ordered Ga$_{0.5}$Al$_{0.5}$N [No. 156], uniaxial strain ε = +2% along [0001] | HSE06@PBE | theoretical band-gap energy 3.89 eV
CdHfSb$_{2}$ [No. 160], P = 1 GPa | MACE-MPA-0 (machine-learned potential) (remark: doubtful: it relaxed to a cell whose proportions differ from the given one's by over 8%) | cell volume per atom 34.4 Å^3/atom
Ti3Pt [Pm-3n], +1.5% uniaxial strain along [111] | LDA | average DOS within approximately ±0.2 eV of the Fermi level 1.259 states/eV per atom
Ti4Ni3P8 [P-4m2] | PBE | enthalpy of formation -0.81 eV per atom
ordered AlP$_{0.5}$As$_{0.5}$ [No. 115] | r2SCAN | theoretical min. direct gap 1.798 eV
manganese diboride [No. 191] | LDA | average DOS within approximately ±0.4 eV of the Fermi level 0.320 states/eV per atom | maximum spin magnetic moment on a single atom 1.986 μB; vs experiment: ordered moment = 2.6 μB (powder, for Mn, neutron diffraction)
GaAl$_{5}$As$_{6}$ [No. 25] | PBEsol | harmonic mean of the directional hole effective masses 0.207 m_0
FeIn$_{2}$ [No. 69] | MACE-MPA-0 (machine-learned potential) | max. Γ phonon freq. (computed cell) 191.4 cm-1
ordered Cd$_{0.5}$Zn$_{0.5}$PtF$_{6}$ [No. 2], -4.5% isotropic strain within the (001) plane | SevenNet-0+D3(BJ) (machine-learned potential) | cell volume per atom 12.9 Å^3/atom
Nb [Im-3m], at 4 GPa | GFN1-xTB (tight binding) | cell volume per atom 18.4 Å^3/atom; vs experiment: Nb (Im-3m) at ambient pressure: volume = 18.07 Å³/atom (diffraction)
WMoO6 [Imma], +1.2% uniaxial strain along [001] | PET-OMAD-S (machine-learned potential) | E(ε) − E(0) 0.663 meV atom⁻¹ | axial stress under uniaxial loading (tensile positive) 1.188 GPa
Ti$_{2}$Ru$_{4}$PtAl$_{3}$ [No. 160] | r2SCAN | enthalpy of formation -0.96 eV per atom
EuZnSi [No. 71] | LDA (VWN) | average DOS within approximately ±0.2 eV of the Fermi level 1.311 states/eV per atom | spin polarisation near the Fermi level 84.76 % | maximum spin magnetic moment on a single atom 6.647 μB
Gd$_{3}$ReO$_{7}$ [No. 63] | PBE+U | length of lattice vector a 10.75 angstrom | unit cell dimension b 7.520 angstrom | c lattice constant 7.521 angstrom; vs experiment: a = 10.593, b = 7.396, c = 7.453 Å (diffraction, on the paper's own axes)
Ge$_{5}$Sn [No. 119], uniaxial strain ε = +1.5% along [001] | PBE | average DOS within approximately ±0.2 eV of the Fermi level 0.065 states/eV per atom | E(ε) − E(0) 1.296 meV atom⁻¹ | axial stress under uniaxial loading (tensile positive) 1.062 GPa
CoPdSi$_{2}$ [No. 31] | PBE | density 6.877 g/cm^3 | ⟨d$_{NN}$⟩ 2.330 angstrom | length of lattice vector a 3.261 angstrom | unit cell dimension b 5.426 angstrom | c lattice constant 6.046 angstrom | average of the 10 shortest interatomic distances from the Co site 2.579 angstrom
Pb$_{3}$ZrTi$_{2}$O$_{9}$ [No. 99], -0.75% isotropic strain within the (001) plane | SevenNet-l3i5 (machine-learned potential) | cell volume per atom 14.6 Å^3/atom
HfVTi$_{2}$O$_{8}$ [No. 89] | PBE | enthalpy of formation -2.82 eV per atom
Zr$_{5}$CuSn$_{3}$ [No. 193], ε = +3% along [0001], all other strain components zero | PET-OMat-S (machine-learned potential) | E(ε) − E(0) 9.850 meV atom⁻¹ | axial stress under uniaxial loading (tensile positive) 4.959 GPa
BaNi$_{2}$GeAs [No. 12] | PBEsol | length of lattice vector a 12.03 angstrom | unit cell dimension b 4.148 angstrom | c lattice constant 8.484 angstrom | density 6.826 g/cm^3 | ⟨d$_{NN}$⟩ 2.516 angstrom | cell angle beta (conventional cell) 112.4 deg
ZrRu$_{3}$C [No. 221], P = 6 GPa | PBE | average DOS within approximately ±0.2 eV of the Fermi level 0.284 states/eV per atom
cubic perovskite calcium hafnate [No. 221], P = 9 GPa | PBE | electron effective mass 0.50 m_0
SnGa$_{2}$Te$_{4}$, 2D sheet | PBEsol | average DOS within approximately ±0.2 eV of the Fermi level 0.302 states/eV per atom
Cd$_{3}$Hg$_{3}$Be$_{5}$ZnS$_{12}$ [No. 157], -4.5% isotropic strain within the (0001) plane | r2SCAN | harmonic mean of the directional hole effective masses 0.414 m_0 | E(ε) − E(0) 31.84 meV atom⁻¹ | average in-plane stress (σ$_{xx}$ + σ$_{yy}$)/2 (tensile > 0) -5.903 GPa